Q: What does EAM (force field) give for W2PtNi [#47] (remark: without LO-TO splitting)?
A: The top zone-centre optical mode is 213 cm^-1.

Task: estimate the PBEsol result for LaMg2Al3 [#191] (remark: without LO-TO splitting).
Answer: top zone-centre optical mode 362 cm^-1

Q: What does SevenNet-0 (machine-learned potential) give for RuNbO4 [#65] (remark: without LO-TO splitting)?
A: The top zone-centre optical mode is 618 cm^-1.

Task: estimate the AM05 result for zinc-blende Si0.5Ge0.5 [#216] (remark: without LO-TO splitting).
Answer: top zone-centre optical mode 412 cm^-1
As measured, Si0.5Ge0.5 (diamond-type random alloy, Fd-3m) has a highest zone-centre phonon of 490 cm⁻¹ (film, 300 K, Raman scattering).

Q: What does PBE+D3(BJ) give for BiSbS2I2 [#31] (uniaxially strained by +0.5% along [100]) (remark: without LO-TO splitting)?
A: The top zone-centre optical mode is 310 cm^-1.

Task: estimate the PBEsol result for SrHfO3 [R3m] (at 5 GPa) (remark: without LO-TO splitting).
Answer: top zone-centre optical mode 637 cm^-1

Q: What does PBEsol give for ilmenite NaSbO3 [#148] (biaxially strained by +0.5% in the (0001) plane) (remark: without LO-TO splitting)?
A: The top zone-centre optical mode is 635 cm^-1.

Task: estimate the PET-MAD-S 1.6 (machine-learned potential) result for A7 Sb (uniaxially strained by +1.5% along [11-20]) (remark: without LO-TO splitting).
Answer: top zone-centre optical mode 159 cm^-1
In experiments on unstrained Sb (R-3m), the highest zone-centre phonon is 150.8 cm⁻¹ (single crystal, 290 K, femtosecond pump-probe reflectivity).

Q: What does MACE-MPA-0 (machine-learned potential) give for 3C-SiC (uniaxially strained by -1.2% along [001]) (remark: without LO-TO splitting)?
A: The top zone-centre optical mode is 748 cm^-1.
As measured, unstrained SiC (3C (zinc blende), F-43m) has a highest zone-centre phonon of 797.5 cm⁻¹ (292 K, FTIR reflectance).

Q: What does r²SCAN+rVV10 give for ScPbPBr2 [P-6m2] (at 1.5 GPa) (remark: without LO-TO splitting)?
A: The top zone-centre optical mode is 415 cm^-1.

Q: What does PET-OMat-S+D3(BJ) (machine-learned potential) give for WMoS2Se2 [P3m1] (+2% biaxial strain in the (0001) plane, other dimensions held) (remark: without LO-TO splitting)?
A: The top zone-centre optical mode is 433 cm^-1.

Q: What does PBE give for ordered ZnS0.5Te0.5 [#160] (uniaxially strained by +2.25% along [0001], zero transverse strain) (remark: without LO-TO splitting)?
A: The top zone-centre optical mode is 267 cm^-1.

Q: What does MACE-MPA-0 (machine-learned potential) give for AgAu4In [P-6m2] (remark: without LO-TO splitting)?
A: The top zone-centre optical mode is 139 cm^-1.

Task: estimate the PET-MAD-S 1.6+D3(BJ) (machine-learned potential) result for CdI2-type MgBr2 (biaxially strained by -0.5% in the (0001) plane) (remark: without LO-TO splitting).
Answer: top zone-centre optical mode 318 cm^-1

Q: What does PBEsol give for Li5SbO5 [C2/m] (+3% uniaxial strain along [001]) (remark: without LO-TO splitting)?
A: The top zone-centre optical mode is 693 cm^-1.

Task: estimate the PBE result for hexagonal diamond Si (biaxially strained by -0.5% in the (10-10) plane) (remark: without LO-TO splitting).
Answer: top zone-centre optical mode 503 cm^-1
When unstrained Si (4-layer polytype, P63/mmc) is measured, the highest zone-centre phonon is 516 cm⁻¹ (powder, Raman at room temperature).

Q: What does MACE-MPA-0+D3(BJ) (machine-learned potential) give for ScZnInO4 [#160] (remark: without LO-TO splitting)?
A: The top zone-centre optical mode is 585 cm^-1.

Q: What does MEAM (force field) give for tetrataenite (NiFe) (remark: without LO-TO splitting)?
A: The top zone-centre optical mode is 263 cm^-1.

Q: What does EAM (force field) give for α-Zr [#194] (biaxially strained by +2% in the (10-10) plane) (remark: without LO-TO splitting)?
A: The top zone-centre optical mode is 182 cm^-1.

Task: estimate the PBEsol result for tausonite (SrTiO3) (uniaxially strained by +1% along [110]) (remark: without LO-TO splitting).
Answer: top zone-centre optical mode 534 cm^-1
When unstrained SrTiO3 (cubic perovskite, Pm-3m) is measured, the highest zone-centre phonon is 544 cm⁻¹ (single crystal, 300 K, infrared ellipsometry).

Task: estimate the PBE+D3 result for BaCl2 [#189] (remark: without LO-TO splitting).
Answer: top zone-centre optical mode 216 cm^-1

Task: estimate the PBE result for YSc2InN4 [#99] (biaxially strained by -2.25% in the (001) plane) (remark: without LO-TO splitting).
Answer: top zone-centre optical mode 579 cm^-1

Task: estimate the PBE result for Pb2ZrTiO6 [#25] (remark: without LO-TO splitting).
Answer: top zone-centre optical mode 731 cm^-1

Task: estimate the RPBE result for Ni2ZnGe [#225] (P = 6 GPa) (remark: without LO-TO splitting).
Answer: top zone-centre optical mode 215 cm^-1

Task: estimate the revPBE+D3(BJ) result for As2S3 [#12] (in the unit cell of As2Se3) (remark: without LO-TO splitting).
Answer: top zone-centre optical mode 342 cm^-1

Q: What does EAM (force field) give for L12 Ni3Pt (remark: without LO-TO splitting)?
A: The top zone-centre optical mode is 287 cm^-1.

Task: estimate the r²SCAN+D3(BJ)-ATM result for TiO2 [#227] (remark: without LO-TO splitting).
Answer: top zone-centre optical mode 1013 cm^-1
Measurements on TiO2 (rutile, P42/mnm) find a highest zone-centre phonon of 24.78 THz (B2g mode, Raman scattering).

Q: What does PET-OMat-S (machine-learned potential) give for CdPbTe2 [R3m] (remark: without LO-TO splitting)?
A: The top zone-centre optical mode is 127 cm^-1.

Task: estimate the SevenNet-0 (machine-learned potential) result for Mg2ZnO3 [P-3m1] (-2% uniaxial strain along [0001]) (remark: without LO-TO splitting).
Answer: top zone-centre optical mode 600 cm^-1

Task: estimate the PBEsol result for TlAlP2 [#160] (remark: without LO-TO splitting).
Answer: top zone-centre optical mode 411 cm^-1

Q: What does SevenNet-l3i5+D3(BJ) (machine-learned potential) give for Ga4TeSe2S [P3m1] (remark: without LO-TO splitting)?
A: The top zone-centre optical mode is 282 cm^-1.

Q: What does SevenNet-l3i5 (machine-learned potential) give for Ca2RuNbO6 [#123] (remark: without LO-TO splitting)?
A: The top zone-centre optical mode is 766 cm^-1.